hybrid DFT (HSE06) run on AlCuP4Sn2 [I-42m] finished: calculated least direct gap = 1.28 eV, density = 4.25 g/cm³
hybrid DFT (HSE06) run on F12K2OZr3 [R-3m] finished: calculated least direct gap = 7.66 eV
hybrid DFT (HSE06) run on Bi2CdTcO6 [R3] finished: calculated least direct gap = 2.49 eV
DFT (r2SCAN) run on Li2S4SiSr [I-42m] finished: calculated least direct gap = 3.19 eV [measured: band gap 3.94 eV (powder, 295 K, diffuse reflectance)]
DFT-PBE run on CsTiCuAs2 [I-4m2] finished: calculated least direct gap = 1.07 eV
hybrid DFT (HSE06) run on Ga5SbP4 [Imm2] finished: calculated least direct gap = 1.39 eV, density = 4.51 g/cm³, energy above competing phases = 40 meV/atom
hybrid DFT (HSE06) run on potassium trichloride [Pnma] finished: calculated least direct gap = 4.27 eV, density = 2.06 g/cm³
hybrid DFT (HSE06) run on lithium hexachloroniobate [R-3] finished: calculated least direct gap = 3.28 eV
hybrid DFT (HSE06) run on MnNiO6Tl2 [R3] finished: calculated least direct gap = 2.43 eV, density = 9.25 g/cm³
hybrid DFT (HSE06) run on AuNa2Sb [Cmcm] finished: calculated least direct gap = 0.72 eV, calculated band gap with spin-orbit coupling = 0.53 eV
hybrid DFT (HSE06) run on BaMgBiH [P3m1] finished: calculated least direct gap = 2.23 eV
hybrid DFT (HSE06) run on BC6N [P2221] finished: calculated least direct gap = 4.39 eV
hybrid DFT (HSE06) run on ClMnSbSe2 [C2/m] finished: calculated least direct gap = 2.02 eV
hybrid DFT (HSE06) run on GeTe2 [I-42d] finished: calculated least direct gap = 1.59 eV
hybrid DFT (HSE06) run on Cu2HgSiS4 [Pmn21] finished: calculated least direct gap = 1.68 eV, density = 5.13 g/cm³, energy above competing phases = -32 meV/atom [measured: density 5.218 g/cm³ (wurtz-stannite, 300 K, X-ray)]
hybrid DFT (HSE06) run on LiBaBr3 [Cmcm] finished: calculated least direct gap = 5.45 eV
hybrid DFT (HSE06) run on B2O21Sb12 [P1] finished: calculated least direct gap = 3.39 eV
hybrid DFT (HSE06) run on Br2CaNa2Te [I4/mmm] finished: calculated least direct gap = 3.20 eV
hybrid DFT (HSE06) run on Li2SbTl [Fm-3m] finished: calculated least direct gap = 0.51 eV, density = 6.45 g/cm³, energy above competing phases = 31 meV/atom
hybrid DFT (HSE06) run on NaBaSb [P63/mmc] finished: calculated least direct gap = 1.18 eV
DFT (r2SCAN) run on chalcopyrite-type LiN2P finished: calculated least direct gap = 5.24 eV
hybrid DFT (HSE06) run on BMo2O12Sb3 [C2/c] finished: calculated least direct gap = 3.50 eV
hybrid DFT (HSE06) run on zinc germanium dinitride [P-4m2] finished: calculated least direct gap = 2.51 eV, density = 6.11 g/cm³ [measured: ZnGeN2 (Pna21): band gap 3.2 eV]
hybrid DFT (HSE06) run on ClGaS [Pnnm] finished: calculated least direct gap = 4.33 eV